Computed values

A two-dimensional crystal of GeBi2STe3 (+1.5% in-plane uniaxial strain perpendicular to the shortest lattice vector) was studied in PBE, where its energy relative to the unstrained structure equals 1.164 meV/atom and its uniaxial membrane stress (negative in compression) equals 1.097 N/m. Ti2CSe2 (I4/mmm) was studied in r2SCAN+rVV10, where its density equals 4.538 g cm⁻³, its mean nearest-neighbour (NN) spacing equals 2.287 Å, its a-axis lattice constant equals 4.093 Å, its length of lattice vector c equals 11.61 Å and its average Se-site bond length (4 nearest neighbors) equals 2.648 Å. BaSrF4 (P4/mmm) was studied in GW (G₀W₀@PBE), where its calculated minimum vertical band gap equals 9.668 eV. CaCuOS (Pmmm) was studied in PBE+D4, where its ΔH_f equals -1.23 eV atom⁻¹. ZrTiCo2Bi2 (P-4m2) (fixed ZrTiCo2Sb2 cell) was studied in PBEsol, where its lowest zone-center optical phonon frequency (negative if imaginary) equals 80.72 cm⁻¹. In the lab, LaYO3 (Pnma) shows a = 6.086, b = 8.511, c = 5.89 Å (powder, diffraction, on the paper's own axes). orthorhombic LaYO3 (Pnma) was studied in PBEsol, where its density equals 6.132 g cm⁻³, its mean nearest-neighbour (NN) spacing equals 2.261 Å, its a-axis lattice constant equals 6.041 Å, its b-axis lattice constant equals 8.468 Å, its length of lattice vector c equals 5.840 Å and its average Y-site bond length (6 nearest neighbors) equals 2.250 Å. In8P3As5 (Pm) (Pm order with 46% unlike pairs) was studied in PBEsol, where its mean atomic volume equals 27.0 Å³/atom. Within PBE, Mn5Pt3Ni2 (P4/mmm) is found to have a magnetic moment of 2.14 Bohr magnetons per atom. Experimentally, CuSn (P63/mmc) has a volume of 19.33 Å³/atom (diffraction). Within r2SCAN, NiAs-type CuSn is found to have a mean atomic volume of 18.6 Å³/atom. RuNi2Si6 (P-3m1) was studied in PET-OMat-S (machine-learned potential), where its bulk modulus K equals 152 GPa. As measured, SrTiO3 (Pm-3m) has a highest zone-centre phonon of 546 cm⁻¹ (cubic perovskite, earlier experimental reports). Within PBE, cubic perovskite SrTiO3 (remark: without LO-TO splitting) is found to have a highest Γ-point phonon frequency of 510 cm⁻¹. Within HSE06, TlO4Cl (F-43m) is found to have a calculated band gap E_g of 6.29 eV. La2CoHfO6 (Fm-3m) (on the lattice of La2CoTiO6) was studied in PBE, where its electronic density of states near the Fermi level (within about 0.2 eV) equals 0.302 states/eV per atom, its electron spin polarization in an energy window around E_F equals 82.14 % and its maximum atom-resolved spin moment equals 0.827 μB. Within SevenNet-0 (machine-learned potential), Hf2ZrCN2 (C2) ((001) biaxial strain, ε = +2.4%) is found to have a mean atomic volume of 12.5 Å³/atom. Within PBE, MgPt3N3F3 (Pm) ((001) biaxial strain, ε = -2%) is found to have an a-axis lattice constant of 6.207 Å, a b-axis lattice constant of 2.959 Å, a length of lattice vector c of 7.753 Å, a density of 8.701 g cm⁻³, a mean nearest-neighbour (NN) spacing of 1.914 Å and a minimum first-shell coordination distance d_min of Pt of 1.812 Å. In experiments on unstrained MoTe2 (P63/mmc), the volume is 24.96 Å³/atom (diffraction). Within LDA, α-MoTe2 ((0001) biaxial strain, ε = +1.5%) is found to have a mean atomic volume of 25.3 Å³/atom.